crystal & symmetry & system & expt. & theory & remark & magnetization M [μB per atom] \\
\hline
NaCl-type PuSb & - & - & saturation moment per atom 0.34 μB (single crystal, 5 K, SQUID magnetization) & r2SCAN & - & 2.51 \\
MnAlSi & P4/nmm & (001) surface, 11.4 Å film & - & HSE06 & - & 1.14 \\
MnFe$_{3}$Co(010) surface & Cm, #8 & 7.9 Å slab & - & HSE06 & - & 2.83 \\
Ni & Fm-3m & (111) surface, 8.0 Å film & - & r2SCAN & - & 0.76 \\
RhNi & I41/amd & (100) surface, 5.4 Å film & - & r2SCAN & doubtful & 0.84 \\
MnPt$_{7}$Si$_{2}$(100) surface & I4/mmm, #139 & 7.9 Å slab & - & HSE06 & not the ground state & 0.49 \\
Mg$_{3}$MnO$_{4}$(100) surface & I4/mmm, #139 & 8.5 Å slab & - & HSE12 & not the ground state & 0.62 \\
D019 Fe$_{3}$Ga(10-10) surface & - & 8.8 Å slab & - & r2SCAN & - & 1.86 \\
MnAs$_{2}$F$_{12}$ & P-1, #2 & 2D slab, number of layers: 2 & - & LDA+U & - & 0.33 \\
Co5Si3 & Cmmm & - & - & PBEsol & - & 0.08 \\
CuMnBiSe$_{3}$(010) surface & P2$_{1}$/m, #11 & 7.8 Å slab & - & r2SCAN & not the ground state & 0.83 \\
double perovskite Ca$_{2}$FeReO$_{6}$(010) surface & - & 11.1 Å slab & - & PBEsol & doubtful & 0.30 \\